Simulation summary

crystal  space group  case  functional  cell volume per atom [Å³ per atom]  measured
SiC  P42/mnm  -  GFN1-xTB (tight binding)  11.9  SiC (R3m): volume = 10.33 Å³/atom (diffraction)
3R-tungsten disulfide  -  uniaxial strain ε = +1.2% along [11-20]  r²SCAN+D3(BJ)  18.1  unstrained WS2 (R3m): volume = 17.74 Å³/atom (diffraction)
Sn2SO2  #8  -  r²SCAN+rVV10  19.0  -
ordered TaW0.5Mo0.5  #225  -  DFT (LDA)  16.1  -
ZnCu2Pd2  #139  -  DFT-PBEsol  12.9  -
Ge3C  #44  -  DFT (LDA)  16.4  -
AlCo5  #65  -  DFT-PBEsol  10.7  -
ScLu3B8  #191  ε_biax = -1% in the (11-20) plane  DFT-PBEsol  10.4  -